Within DFT-r2SCAN, the (110) surface of Li2FeAlO4 (C2221) is found to have a surface energy per unit area of 1.22 J/m2.

Within DFT-r2SCAN, Ti15Sn4WO40 (P-1) is found to have a modulus of rigidity (G) of 101 GPa and an E of 260 GPa.

Within r2SCAN+rVV10, Cs$_3$SeS$_4$ (P1, no. 1) is found to have a net spin moment of 0.00 μ_B/atom.

fcc elemental iron (Fm-3m, no. 225) was studied in DFT-r2SCAN, where its ρ$_{calc}$ equals 7.65 g/cm3, its E$_{compound}$ − E$_{competing}$ phases equals 101 meV per atom and its density of states at the Fermi energy equals 0.76 per eV per atom. In the lab, Fe (Fm-3m) shows a density of 7.65 g/cm³ (γ, fcc, high-temperature phase).

Within DFT-r2SCAN, Pb3BiRu4O14 (C2) (remark: the magnetic order is undecided) is found to have a net spin moment of 0.00 μ_B/atom.

a (10-2)-oriented Ti$_8$TaW$_{11}$N$_{20}$ surface (Pm, no. 6) was studied in DFT-r2SCAN, where its surface energy per unit area equals 2.83 J/m2.

MgRuP (Pnma, no. 62) was studied in DFT-r2SCAN, where its ρ$_{calc}$ equals 5.94 g/cm3, its E$_{compound}$ − E$_{competing}$ phases equals -36 meV per atom, its E$_{coh}$ per atom equals 4.49 eV atom⁻¹ and its density of states at the Fermi energy equals 0.40 per eV per atom.

Within DFT-HSE06, La$_3$Lu$_2$Al$_3$O$_{12}$ (Ia-3d, no. 230) is found to have a formation enthalpy of -3.48 eV atom⁻¹.

Al17P18H3 (R3m) was studied in derived from HSE06, and from the study of doping limits (r2SCAN, against HSE06's band edges), where its energy difference between the n-type and p-type doping limits equals 0.57 eV.

triberyllium dinitride (R-3c, no. 167) was studied in DFT-r2SCAN, where its V/N equals 6.6 Å3/atom. Measurements on Be3N2 (Ia-3) find a volume of 6.75 Å³/atom (diffraction).

a (001)-oriented Li$_4$CdZnIn$_4$Se$_4$S$_6$ surface (P2$_1$/m, no. 11) was studied in r2SCAN+rVV10, where its ionization energy (IE) calculated with a semilocal XC functional equals 6.80 eV and its χ (semilocal DFT) equals 4.95 eV.

Within r2SCAN+D4, GaTeI (Pnnm, no. 58) is found to have a sliding barrier ΔE$_{slide}$ of 1.19 meV Å⁻².